{"formula": "Sc4GeO8", "sg": "C2/m", "case": "(110) surface, 8.9 Å film", "xc": "r²SCAN", "computed lowest direct bandgap [eV]": 4.109}
{"formula": "orthorhombic Sr3SiCl2(100) slab", "sg": "Immm, #71", "case": "film thickness 12.2 Å", "xc": "r2SCAN+D3(BJ)", "computed lowest direct bandgap [eV]": 0.294}
{"formula": "monoclinic Ba2SiO4(010) slab", "sg": "P21/m, #11", "case": "film thickness 11.4 Å", "xc": "r²SCAN", "computed lowest direct bandgap [eV]": 4.156}
{"formula": "In2TeSe", "sg": "P63mc", "case": "sheet, 2 layers", "xc": "GW (G0W0 from r2SCAN)", "computed lowest direct bandgap [eV]": 1.959}
{"formula": "orthorhombic Ag2HgGeS2Te2(110) slab", "sg": "Fmm2, #42", "case": "film thickness 12.0 Å", "xc": "LDA", "computed lowest direct bandgap [eV]": 1.062}
{"formula": "W3Mo2S5Se5", "sg": "Cm", "xc": "HSE06+D3(BJ)", "remark": "doubtful: the k-points may have missed a band edge, or a crossing of bands", "computed lowest direct bandgap [eV]": 2.099}
{"formula": "rhombohedral BiSbSe2Te", "sg": "R3m, #160", "case": "2D form, 1 monolayer", "expt.": "bulk BiSbSe2Te (tetradymite solid solution, R-3m): band gap = 0.3 eV (77 K, scanning tunneling spectroscopy)", "xc": "PBEsol+D3", "computed lowest direct bandgap [eV]": 1.143}
{"formula": "monoclinic HfZrS2Te2", "sg": "P2/m, #10", "case": "2D form, 1 monolayer", "xc": "HISS+SOC", "remark": "doubtful: the gap is so narrow that the bands may be crossed or inverted", "computed lowest direct bandgap [eV]": 0.225}
{"formula": "orthorhombic GaAl2As3(010) slab", "sg": "Pmn21, #31", "case": "film thickness 12.1 Å", "xc": "HSE", "computed lowest direct bandgap [eV]": 2.117}
{"formula": "hexagonal CdTe(10-10) slab", "case": "film thickness 7.9 Å", "expt.": "CdTe (P63mc): band gap = 1.47 eV (film, UV-Vis absorption)", "xc": "PBE0@PBE", "computed lowest direct bandgap [eV]": 2.773}
{"formula": "monoclinic ZnSnPSb(010) slab", "sg": "Cc, #9", "case": "film thickness 4.2 Å", "xc": "HISS", "computed lowest direct bandgap [eV]": 1.673}
{"formula": "Sr3SSe2", "sg": "P-3m1", "xc": "LDA", "computed lowest direct bandgap [eV]": 2.866}